Calculated properties

At the GGA-PBE level, HfSi8Ti4Zr3 (space group Pmm2) shows an atomic volume of 16 Å³ per atom.
According to GGA-PBE, CrN (space group P-6m2) has an atomic volume of 8 Å³ per atom. In experiments on CrN (Fm-3m), the volume is 8.92 Å³/atom (diffraction).
At the rigid-ion Morse (force field) level, SiO2 (space group P3121) shows an atomic volume of 13 Å³ per atom. When SiO2 (P3121) is measured, the volume is 12.56 Å³/atom (diffraction).
According to r2SCAN+rVV10, Pb3Si5 (space group Pmm2) has an atomic volume of 27 Å³ per atom.
At the GGA-PBEsol level, S3SeSn2 (space group Imm2) (+0.75% (001) biaxial strain) shows an atomic volume of 24 Å³ per atom.
According to GGA-PBE, Hf2O9Pb3Zr (space group P4/mmm) has an atomic volume of 14 Å³ per atom.
At the MACE-MPA-0+D3(BJ) (machine-learned potential) level, InSbSe3 (space group R3m) (-1.5% (0001) biaxial strain) shows an atomic volume of 25 Å³ per atom.
At the PBE+D3(BJ) level, BiSe (space group Fm-3m) shows an atomic volume of 28 Å³ per atom. As measured, it has a volume of 26.87 Å³/atom (diffraction).
According to PBE+D3, anatase-type O2Sn (+2% [001] uniaxial strain) has an atomic volume of 14 Å³ per atom. Experiment gives unstrained O2Sn (P42/mnm) a volume of 11.91 Å³/atom (diffraction).
At the Stillinger-Weber (force field) level, zinc blende SeZn (-0.75% (110) biaxial strain) shows an atomic volume of 23 Å³ per atom. In experiments on unstrained SeZn (F-43m), the volume is 22.55 Å³/atom (diffraction).
At the PET-OMat-S (machine-learned potential) level, Cu2NiPt (space group C2/m) shows an atomic volume of 13 Å³ per atom.
According to DFT-LDA, HfO8Si2Sn (space group I-4m2) (-1% (001) biaxial strain) has an atomic volume of 10 Å³ per atom.